r2SCAN+D4 run on Sb2Se2Te (R-3m, #166), -1% uniaxial strain parallel to [0001] finished: volume = 28.8 Å3/atom [lab value: unstrained Sb2Se2Te (R3m): volume = 28.79 Å³/atom (diffraction)]
PBEsol run on Mo3O8V (Pmm2, #25) finished: volume = 17.5 Å3/atom
HISS run on Au2PSe (R-3m, #166) finished: volume = 18.4 Å3/atom
r2SCAN+D3(BJ) run on C3H3BrO2 (Cmc21, #36), under an applied pressure of 1 GPa finished: volume = 10.9 Å3/atom [lab value: C3H3BrO2 (Cmc21) at ambient pressure: volume = 12.60 Å³/atom (291 K, diffraction)]
BEEF-vdW run on Cd2Hg3S2Te3 (Cm) finished: volume = 33.3 Å3/atom
LDA run on Co2Ta (Fd-3m, #227) (remark: doubtful) finished: volume = 11.9 Å3/atom [lab value: volume = 12.59 Å³/atom (diffraction)]
PBEsol run on MgPb2Hg2Te5 (Imm2) finished: volume = 38.8 Å3/atom
PBEsol run on KN5O2Si (P21/c, #14) finished: volume = 15.8 Å3/atom